First-principles data

Crystal  Space group  Case  Theory  Remark  Result  experiment
rhombohedral TiInBr6 (titanium indium bromide)  R-3  -  SevenNet-l3i5 (machine-learned potential)  -  lowest optical phonon frequency at Γ (imaginary shown as negative) 43.06 cm-1  -
rhombohedral Ge3Si6C5  R3m  P = 2 GPa  r²SCAN+rVV10  -  N(E) within ~0.4 eV of EF 0.230 states/eV per atom  -
monoclinic Al6N3As2Bi  Cm  -  PET-MAD-S 1.6 (machine-learned potential)  -  volume per atom 17.3 A^3/atom  -
trigonal SiSb4Se7  P-3m1  -  r²SCAN+rVV10  -  modulus of rigidity (Hill average) 24.54 GPa; Young's modulus (Voigt–Reuss–Hill average) 60.51 GPa; elastic stiffness constant C11 96.35 GPa; elastic stiffness constant C12 25.23 GPa; elastic stiffness constant C13 20.52 GPa  -
rock-salt GaN  -  (110) in-plane biaxial strain of +1.5%  N12  -  volume per atom 9.4 A^3/atom  unstrained GaN (P63mc): volume = 11.52 Å³/atom (diffraction)
cubic intermetallic Fe4PtPd  F-43m  +2% [001] uniaxial strain, lateral dimensions fixed  BEEF-vdW  -  calculated band gap Eg 0.00 eV  -
hexagonal Mg3Y3PtCuAl  P-6  -  r2SCAN  -  calculated band gap Eg 0.00 eV  -
orthorhombic Ta2MoO8 (tantalum molybdenum oxide)  Cmm2  [010], [001] shear strain component = +4.5%  SCAN  doubtful: the cells may differ in a second way, such as a distortion that only some of them made, so their differences needn't come from the stated change  calculated lowest direct bandgap 1.913 eV  -
orthorhombic ordered Zn0.75Hg0.25Se0.5Te0.5  Amm2  lattice parameters set to Cd3HgSe2Te2 values  LDA  -  calculated band gap Eg 0.00 eV  -
y-Y2Si2O7  -  -  PET-OMat-S+D3(BJ) (machine-learned potential)  -  volume per atom 12.9 A^3/atom  volume = 12.79 Å³/atom (diffraction)
tetragonal SnTe3 (tin telluride)  P4/nmm  -  PBEsol  -  ΔHf -0.12 eV/atom  -
tetragonal intermetallic TiCo5Al4  P4/mmm  +1% [110] uniaxial strain  SevenNet-l3i5 (machine-learned potential)  -  volume per atom 12.0 A^3/atom  -
tetragonal Na2H4ScO4Cl  P4/nmm  -  evGW0@r²SCAN  -  calculated band gap Eg 7.60 eV  -
tetragonal intermetallic TiCoCu  I4mm  +2.4% biaxial (001) strain at constant perpendicular cell length  r2SCAN  -  N(E) within ~0.2 eV of EF 0.665 states/eV per atom; average Fermi velocity 2.495 10⁵ m/s; spin polarization ratio near the Fermi energy -47.43 %; max. atomic spin moment ms 1.370 μ_B; elastic strain energy 15.34 meV per atom; average in-plane stress (tensile positive) 7.831 GPa  -
cubic K2LaRuO6 (potassium lanthanum ruthenium oxide)  Fm-3m  -  WC  -  ΔHf -1.78 eV/atom  -
trigonal Sn2BO3Br  P321  -  PBEsol  -  compression modulus 37 GPa  -